DFT results

PBEsol run on Tl3SbS3 [R3m], +2.25% shear strain between [0001] and [1-100] (remark: doubtful: the k-points may have missed a band edge, or a crossing of bands) finished: average electron effective mass = 0.27 m_0 [measured: unstrained Tl3SbS3 (R3m): electron mass 0.12 m_e (10 K, from exciton line shapes in wavelength-modulated reflection)]
LDA run on YScTa2O8 [P2], +1.5% uniaxial strain along [100] finished: total energy per atom referenced to zero strain = 1.514 meV per atom, tension-positive uniaxial stress = 2.974 GPa
rSCAN run on Al2FeO6Sc [P-3m1, no. 164] (remark: not the ground state) finished: net magnetization = 0.5 Bohr magnetons per atom
revPBE run on AlGaIn4N6 [Cm, no. 8], uniaxially strained by +2% along [001] finished: cell volume per atom = 15 A^3/atom
PBE0@PBE run on O3Y2 [P2_1/m, no. 11] finished: calculated minimum direct band gap = 5.344 eV [measured: O3Y2 (bixbyite, Ia-3): band gap 5.5 eV]
PBE run on Fe4CoPtNi4 [Pm], +4.5% biaxial strain in the (001) plane, other dimensions held finished: average distance from each atom to its closest neighbor = 2.561 Å, minimum distance from Ni to its nearest neighbors = 2.540 Å, longest Ni bond length in the first coordination shell = 2.697 Å
PBE run on ZnO [P42/mnm], +1% biaxial strain in the (001) plane (remark: doubtful) finished: orientationally averaged electronic relative permittivity εr,∞ = 5.263, direction-averaged n(0) = 2.294 [measured: unstrained ZnO (hexagonal): refractive index 2.01 (powder, pigment); unstrained ZnO (wurtzite, P63mc): electronic permittivity 3.74]
GLLB-SC run on Mo4SeTe7 [Pm, no. 6], ε_biax = +3% in the (001) plane, all other strains zero finished: average electron effective mass = 0.70 m_0
r2SCAN run on MnVO3 [R-3], at 6 GPa finished: maximum site-projected spin moment = 4.238 μB
MACE-MPA-0+D3(BJ) (machine-learned potential) run on GeO8Zr3 [C2/m, no. 12] finished: bulk modulus B = 188 GPa
LDA run on Ca2SSe [P-6m2] finished: formation energy per atom = -2.2 eV atom⁻¹
PET-OMat-S (machine-learned potential) run on CSi [Cm, no. 8] finished: cell volume per atom = 11 A^3/atom [measured: CSi (R3m): volume 10.33 Å³/atom (diffraction)]
r2SCAN run on KLiTe2 [P6_3/mmc, no. 194] finished: cell volume per atom = 35 A^3/atom
HSE06@PBE run on B6N5P [P-62m, no. 189] finished: calculated band gap = 1.9 eV
HSEsol run on SSeZr [C2/m, no. 12] finished: calculated band gap = 1.0 eV [measured: SSeZr (alloy, P-3m1): band gap 1.32 eV (optical absorption)]
PBE run on Ge4NbTi [F222, no. 22], -3% isotropic strain within the (001) plane finished: longest Nb bond length in the first coordination shell = 2.828 Å, (001) out-of-plane strain = 1.378 %